DFT results

hybrid DFT (HSE06) predicts that CuAl3P2S2 (P-4m2) has a theoretical energy gap of 2.27 eV. hybrid DFT (HSE06) predicts that TlRbLi2TeSe (Pm) (+3% biaxial (001) strain at constant perpendicular cell length) has a theoretical energy gap of 2.09 eV. DFT (r2SCAN) predicts that InScB2N4 (P3m1) (fixed InAlB2N4 cell) has a theoretical energy gap of 1.85 eV. TASK gives A15 Ta3Au a theoretical energy gap of 0.00 eV. Measurements on Ta3Au (Pm-3n) find a band gap of 0 eV (A15, a metal, no gap). hybrid DFT (HSE06) predicts that V5Al2C3 (vanadium aluminum carbide) (R-3m) (applied [1-100]–[11-20] shear of +4.5%) has a theoretical energy gap of 0.00 eV. DD-r²SCANH predicts that zinc metavanadate (C2) (-3% axial strain along [100] at fixed cross-section) has a theoretical energy gap of 4.75 eV. Experimentally, ZnV2O6 (C2) has an optical gap of 2.09 eV (from a Tauc plot for an indirect gap, at an unstated temperature, by diffuse reflectance, on a powder). hybrid DFT (HSE06) predicts that MgHg2Zn3Te6 (magnesium mercury zinc telluride) (P3m1) ((10-10) in-plane biaxial strain of -2.4%) has a theoretical energy gap of 1.14 eV. r²SCAN-L gives CoNi5 intermetallic (P4/mmm) ((001) in-plane biaxial strain of +1.5%) a theoretical energy gap of 0.00 eV. DD-RSH-CAM gives carbon disulphide (R-3c) a theoretical energy gap of 5.24 eV. rMS-RPBEl gives Nb8Al intermetallic (I4/mmm) (fixed Nb8In cell) a theoretical energy gap of 0.00 eV. hybrid DFT (HSE06) predicts that Mg2Pt3Si (magnesium platinum silicide) (R-3m) (fixed Mg2Ni3Si cell) has a theoretical energy gap of 0.00 eV. DFT (r2SCAN) gives Pd2Ge (P4/nmm) a theoretical energy gap of 0.00 eV.